HSE06 gives chalcopyrite zinc germanium diarsenide (I-42d) (biaxial ε∥ = +1.2%, (110) plane) a theoretical band gap of 0.87 eV. As measured, unstrained ZnGeAs2 (chalcopyrite, I-42d) has a band gap of 1.16 eV.
PBEsol gives tetragonal ScZrAg4 (P4/mmm) a theoretical band gap of 0.00 eV.
r²SCAN+SOC predicts that tetragonal ordered Mg0.5Cd0.5Pt (I4/mmm) has a theoretical band gap of 0.00 eV.
HSE06 gives hexagonal PdGa5 (P-62m) a theoretical band gap of 0.00 eV. Measurements on PdGa5 (I4/mcm) find a band gap of 0 eV (a metal, no gap).
HSE06 predicts that orthorhombic CsPbBr3 (Pnma) (-2.4% uniaxial strain along [100]) has a theoretical band gap of 3.66 eV.
evGW@r²SCAN predicts that Mg2GeSiSb4 (I-4) has a theoretical band gap of 1.31 eV.
HSE06 predicts that triclinic ordered Al1.5Ga2.5CO4 (P1) has a theoretical band gap of 4.58 eV.
PBEsol+SOC gives monoclinic CoCu2 (C2/m) (keeping the IrCu2 lattice) a theoretical band gap of 0.00 eV.
PBEsol gives cubic SrCaPtCu (F-43m) a theoretical band gap of 0.00 eV.
HSE12 predicts that tetragonal Mo3Ru2Cu (P4/mmm) has a theoretical band gap of 0.00 eV.
GW (G0W0@PBE) gives Al2AsSb (P3m1) a theoretical band gap of 1.09 eV.
HSE06 gives hexagonal Mo2BP (P63/mmc) a theoretical band gap of 0.00 eV.
optB86b-vdW predicts that rhombohedral ordered Cd0.25Zn0.75S0.75Se0.25 (R3m) ([0001], [11-20] shear strain component = +4.5%) has a theoretical band gap of 1.15 eV.
HSE06 predicts that tetragonal W4AlGe (I422) (keeping the Ta4AlGe lattice) has a theoretical band gap of 0.00 eV.
HSE06 predicts that monoclinic ZnGeO3 (zinc metagermanate) (C2/m) (keeping the ZnSnO3 lattice) has a theoretical band gap of 2.45 eV.
HSE06 gives orthorhombic AlFeO3 (Amm2) (remark: not the ground state; doubtful) a theoretical band gap of 2.23 eV.
r²SCANh gives SnGeO4 (I-4m2) a theoretical band gap of 2.91 eV.
HISS predicts that trigonal ZrNb2ReS8 (P3m1) has a theoretical band gap of 0.00 eV.
HSE06 gives monoclinic ordered Zn2Ta0.5Nb0.5N3 (C2) a theoretical band gap of 2.68 eV.
mBJ gives Al5As2Sb3 (I-4m2) (+2% biaxial strain in the (001) plane, other dimensions held) a theoretical band gap of 1.41 eV.
sX-LDA gives trigonal MgZn5S3Te3 (P3m1) a theoretical band gap of 0.80 eV.
BEEF-vdW gives rhombohedral barium titanium oxide (biaxial ε∥ = -1.6%, (11-20) plane) a theoretical band gap of 2.43 eV. When unstrained BaTiO3 (perovskite, P4mm) is measured, the band gap is 3.3 eV (approximate).
evGW0@r²SCAN gives KRbMg2Bi2 (P4mm) a theoretical band gap of 1.23 eV.
revTPSS predicts that LaZrSbO6 (P312) has a theoretical band gap of 3.53 eV.